Computed values

* PtTe2 [P-3m1], Hf substituting for Pt, 1 in 9: HSE (remark: doubtful: it includes the strain energy of another functional's geometry) substitution energy -0.03 eV
* Sc₂Pt₂Ga [Immm]: GGA-PBEsol bulk modulus 141 GPa
* TiMoC [I41md], V substituting for Mo, 1 in 10: HISS density of states within about 0.4 eV of the Fermi level 0.332 states/eV per atom
* Sc₄Au₃Sn [R3̄m], Zn-on-Sn substitution, 1 in every 4 substituted: r2SCAN+SOC substitution energy 0.18 eV
* V5Al4 [I4/mmm], (110) surface, 6.1 Å film: HSE calculated band gap 0.00 eV
* CsScMnBr₆(112̄0) surface [P312], slab thickness = 13.6 Å: HSE calculated band gap 4.04 eV
* SrPtTeO₆ [P312]: DFT-LDA (remark: doubtful: it includes the strain energy of another functional's geometry) energy of formation -1.79 eV/atom
* anti-CdI2-type Ti2O [P-3m1], S substituting for O, 1 in 9: SevenNet-l3i5 (machine-learned potential) substitution energy 3.36 eV
* Sc₅Co₂As [Fmmm], neutral As antisite on the Co site, relative to the pure elements, supercell of 32 atoms: OFR2 (remark: doubtful: it includes the strain energy of another functional's geometry) defect formation energy -2.44 eV
* K₂HOBr(100) surface [P2₁/m], slab thickness = 12.6 Å: GGA-PBEsol ionization energy 4.47 eV
* CaAg₂GaS₄ [I4̄2m]: r²SCAN density of states within about 0.2 eV of the Fermi level 0.288 states/eV per atom
* InSbSe₃ [P3m1], nanosheet, 1-layer-thick film: HSE06+D3 calculated smallest direct gap 1.752 eV; vs experimental value: bulk InSbSe3 (Pnma): band gap = 0.92 eV (optical measurement)
* Sr6AlSb2 [P-62m], (10-10) surface, 14.9 Å film: BLYP work function 0.84 eV
* SrCa3SiGe [Pm]: r²SCAN mean electron mass 0.25 m_e
* TaNbPd6 [P-6m2]: r²SCAN density of states within about 0.4 eV of the Fermi level 0.479 states/eV per atom, shear modulus (Hill average) 89.06 GPa, Young's modulus (Hill average) 235.4 GPa, energy of mixing from NbPd3 and TaPd3 in the P63/mmc structure -0.918 meV/atom, Poisson's ratio (Hill average) 0.322, longitudinal speed of sound in a polycrystal 5.225 km/s
* Mg₅Sb [Cmmm]: BEEF-vdW density of states within about 0.2 eV of the Fermi level 0.409 states/eV per atom
* hexagonal WO3 [P6/mmm], Hf substituting for W, 16.7% Hf: r²SCAN lattice constant a 7.463 Å, lattice constant c 3.854 Å, mean distance from the doped site to its 6 nearest neighbours 2.039 Å
* L10 VIr [P4/mmm], Pd-on-vanadium substitution, 1 in every 16 substituted: GGA-PBEsol lattice constant a 2.718 Å, lattice constant c 3.653 Å, mean distance from the doped site to its 12 nearest neighbours 2.683 Å, change in volume per atom 0.358 %
* Ce₄Te₃SeF₄ [I4mm]: GGA-PBEsol density of states within about 0.4 eV of the Fermi level 2.355 states/eV per atom, spin polarisation near the Fermi level 88.11 %, largest spin moment on one atom 0.950 μB, energy of mixing from CeTeF and CeSeF in the P4/nmm structure 18.23 meV/atom
* Li₂NiO₃ [C2/m]: GGA-PBEsol shortest distance between two atoms 1.867 Å
* RuNi₄(110) surface [I4/m], slab thickness = 7.9 Å: DFT-LDA (remark: doubtful: it includes the strain energy of another functional's geometry) surface energy 3.23 J/m2
* Ga2Sn2Bi [P4/mbm], (100) surface, 8.6 Å film: r²SCAN mean distance to the nearest neighbour 2.877 Å, distance between the film's outermost nuclei 7.089 Å, shortest distance between two atoms 2.789 Å
* TaCo₄Al₅(110) surface [P4/mmm], slab thickness = 4.0 Å: r²SCAN density of states within about 0.2 eV of the Fermi level 0.822 states/eV per atom
* CsNa₂Li₃Bi₂ [P3m1]: HSE calculated band gap 0.44 eV